First-principles data

[mBJ] ordered Na0.5Li0.5BiSe2 in P4mm, tetragonal: directionally averaged hole effective mass (harmonic mean) = 0.119 mₑ
[DFT-LDA] alpha-GeTe in R3m, rhombohedral: mean atomic volume = 25.5 A^3/atom; vs experimental value: GeTe (Fm-3m): volume 27.16 Å³/atom (diffraction)
[AM05] Pb3N2P2 in Pm (remark: doubtful: it includes the strain energy of another functional's geometry): E_f = 0.67 eV per atom
[PBE+D3(BJ)] ordered Sn0.5Ge0.25Si0.25O2 in Cmm2, orthorhombic, uniaxial [001] strain of -4.5%: mean atomic volume = 10.4 A^3/atom